Zr6Ti4CuAg (I4/mmm) by HISS -> mean atomic volume 20.0 A^3/atom
HfZrPb₂O₆ (R3m) by DFT-HSE06 (remark: without LO-TO splitting) -> highest phonon wavenumber at q = 0 (without LO–TO splitting) 809 1/cm
MnP-type PdGe (Pnma) by DFT-r2SCAN -> crystal density 9.214 g/cc, mean NN distance 2.495 angstrom, a-axis lattice constant 5.776 angstrom, unit-cell edge length b 3.554 angstrom, c 6.288 angstrom, average distance between Pd and its 10 nearest neighbours 2.742 angstrom [experiment: a = 5.8, b = 3.5 Å (powder, X-ray diffraction, on the paper's own axes)]
In2Al5As6Sb (R3m) by MACE-MPA-0+D3(BJ) (machine-learned potential) -> mean atomic volume 24.8 A^3/atom